Computed values

TlLuP2O8 in C2/m, compare: mixture; PBE against the same mixture; energy in PBE above the mixture of its competing phases 27 meV per atom
BiTlCs2 in Fm-3m; hybrid DFT (HSE06); calculated band gap 0.45 eV
LuFe4Si2 in Cmmm; DFT (r2SCAN); volume 14.2 Å³ per atom
elpasolite YNaRb2F6 in Fm-3m; PBEsol, at the excited state's structure; depth of Ce³⁺'s 5d level below the conduction band 0.95 eV
InAlF4 in C2; DFT (PBE); magnetic moment 0.00 μB per atom
LiNbO3-type TiMgO3 in R3c; DFT (r2SCAN); formation energy -3.22 eV per atom; vs lab value: TiMgO3 (R-3): formation enthalpy -1570 kJ/mol (298 K, Kubaschewski's thermochemical tables)
Au5Mg3 in Cmmm; DFT (r2SCAN); formation energy -0.50 eV per atom
CoMn2F6 in P-31m, transition: Curie; PBE force theorem, mean field; mean-field Curie temperature by the force theorem 357 K
AuK in Fm-3m; rev-vdW-DF2; magnetic moment 0.00 μB per atom
rhombohedral CsGeCl3; r²SCAN+rVV10; density 3.37 g/cm³; cohesive energy 3.35 eV/atom; vs lab value: CsGeCl3 (hexagonal): density 3.15 g/cm³ (298 K)
Bi2Au3KCs2 in R-3m; r²SCAN+rVV10; volume 34.5 Å³ per atom
HfMgO3 in R-3; hybrid DFT (HSE06); formation energy -3.25 eV per atom
BeAu2Cs2As2 in C2/m; DFT (r2SCAN); calculated band gap 1.95 eV
AlZnCuS3 in C222_1; DFT (r2SCAN); magnetic moment 0.00 μB per atom
Mo2VC2 in Cmcm; DFT (r2SCAN); magnetic moment 0.00 μB per atom
AcRa2SbO6 in R-3; hybrid DFT (HSE06); calculated least direct gap 5.26 eV; density 8.68 g/cm³; energy above competing phases -55 meV/atom
VIrO4 in P2_1; hybrid DFT (HSE06); calculated least direct gap 0.66 eV
GaCuKF6 in P4mm; DFT (r2SCAN); formation energy -2.59 eV per atom
RbAl2F7 in P2/c, element: Al; DFT (r2SCAN); field gradient Vzz at Al -1.31 10²¹ V/m²; asymmetry η of the gradient at Al 0.02; quadrupole coupling of ²⁷Al 4.66 MHz; frequency of ²⁷Al's highest NQR line 1.40 MHz
TiUC2 in Pnma; r²SCAN+rVV10; largest atomic moment 0.62 μB; magnetisation 0.00 T; size of the spin polarisation at Fermi level 0.0 %; lead of parallel spins over the best other order -8 meV per magnetic atom
LaLiSbAs in P4/nmm; DFT (PBE); volume 24.1 Å³ per atom
Be3P4O13 in P1; DFT (r2SCAN); electronic permittivity by r2SCAN 2.33
Rb5AuSn4 in P-1; DFT (r2SCAN); volume 44.1 Å³ per atom
IrRhFe in Cmcm; DFT (r2SCAN); volume 13.5 Å³ per atom
Tl2MgAc in Fm-3m; DFT (r2SCAN); density 9.23 g/cm³; energy above competing phases 59 meV/atom; cohesive energy 2.69 eV/atom; states at Fermi level 0.47 per eV per atom
NiAg2O2 in P-31m; DFT (r2SCAN); formation energy -0.64 eV per atom
vacancy-ordered double perovskite HfCs2I6; HSEsol; formation energy -1.41 eV per atom
B2Se3Cl3 in P6/m; hybrid DFT (HSE06); calculated band gap 2.46 eV
Au5Rb4 in C2/m; DFT (r2SCAN); calculated band gap 0.00 eV
SbICl8 in Cm; hybrid DFT (HSE06); calculated least direct gap 2.69 eV
Tm2Ba6S9 in P-31c; DFT (r2SCAN); volume 28.9 Å³ per atom
PdSeS in Pca21; hybrid DFT (HSE06); calculated band gap 0.77 eV; vs lab value: PdSeS (PdS2 type): band gap 0.65 eV